Simulation summary

MoRu$_{2}$IrAl$_{2}$ (I4mm) by r²SCAN → electronic DOS in a window of about ±0.4 eV centered on the Fermi energy 0.438 states/eV per atom, maximum zone-centre vibrational frequency of the computational cell 396.9 cm⁻¹
Fe$_{2}$AlB$_{2}$ (Cmmm) by r²SCAN → electronic DOS in a window of about ±0.4 eV centered on the Fermi energy 0.191 states/eV per atom, spin polarization around the Fermi energy 27.19 %, highest spin moment of any atom 1.604 μB [experiment: ordered moment 1 μB (orthorhombic AlFe2B2 type, powder, for Fe, magnetometry)]
Y$_{6}$P$_{3}$Te$_{2}$S (C2/m) by r2SCAN+rVV10 → electronic DOS in a window of about ±0.4 eV centered on the Fermi energy 0.329 states/eV per atom
W$_{4}$Ti$_{2}$C$_{3}$Si$_{3}$ (P3m1) by r²SCAN → electronic DOS in a window of about ±0.4 eV centered on the Fermi energy 0.474 states/eV per atom
Zr$_{4}$Fe$_{4}$AlGa (C2/m) by rev-vdW-DF2 → electronic DOS in a window of about ±0.4 eV centered on the Fermi energy 0.911 states/eV per atom
Sr$_{2}$Au$_{2}$PSb (Amm2) by HSE12s → electronic DOS in a window of about ±0.4 eV centered on the Fermi energy 0.119 states/eV per atom
Ca$_{3}$W$_{2}$N$_{6}$ (I4/mmm), -3.6% biaxial strain in the (001) plane, other dimensions held by GGA-PBEsol → electronic DOS in a window of about ±0.4 eV centered on the Fermi energy 0.096 states/eV per atom, strain-induced change in total energy 48.80 meV atom⁻¹, ⟨σ$_{∥}$⟩ (tension positive) -17.55 GPa
PbSi7C2Ge6 (Imm2) by BEEF-vdW → electronic DOS in a window of about ±0.4 eV centered on the Fermi energy 0.211 states/eV per atom
Fe$_{8}$Ga$_{2}$AlZn (P$\bar{1}$) by GGA-PBEsol → electronic DOS in a window of about ±0.4 eV centered on the Fermi energy 0.549 states/eV per atom, spin polarization around the Fermi energy -7.69 %, G$_{H}$ 70.41 GPa, aggregate Young's modulus Y (VRH) 186.6 GPa, maximum zone-centre vibrational frequency of the computational cell 365.9 cm⁻¹, highest spin moment of any atom 2.268 μB
Pt$_{3}$Se$_{8}$ (R$\bar{3}$) by r2SCAN+D3(BJ)-ATM → electronic DOS in a window of about ±0.4 eV centered on the Fermi energy 0.455 states/eV per atom
Sr$_{2}$Bi$_{2}$S$_{7}$ (Imma) by r²SCAN (remark: doubtful) → electronic DOS in a window of about ±0.4 eV centered on the Fermi energy 0.253 states/eV per atom
Zr$_{2}$CO (P4/mmm) by HISS+SOC → electronic DOS in a window of about ±0.4 eV centered on the Fermi energy 0.294 states/eV per atom, maximum zone-centre vibrational frequency of the computational cell 576.2 cm⁻¹
Li2Ni4As3P (Amm2) by DFT-LDA → electronic DOS in a window of about ±0.4 eV centered on the Fermi energy 0.548 states/eV per atom
Rb2KPdCl6 (I4/m) by HSE → electronic DOS in a window of about ±0.4 eV centered on the Fermi energy 0.275 states/eV per atom
TaN (P-62m) by r²SCAN → electronic DOS in a window of about ±0.4 eV centered on the Fermi energy 0.102 states/eV per atom
Mn$_{3}$Fe$_{5}$ (R32) by r²SCAN → electronic DOS in a window of about ±0.4 eV centered on the Fermi energy 0.774 states/eV per atom, spin polarization around the Fermi energy -55.61 %, maximum zone-centre vibrational frequency of the computational cell 370.9 cm⁻¹, highest spin moment of any atom 3.506 μB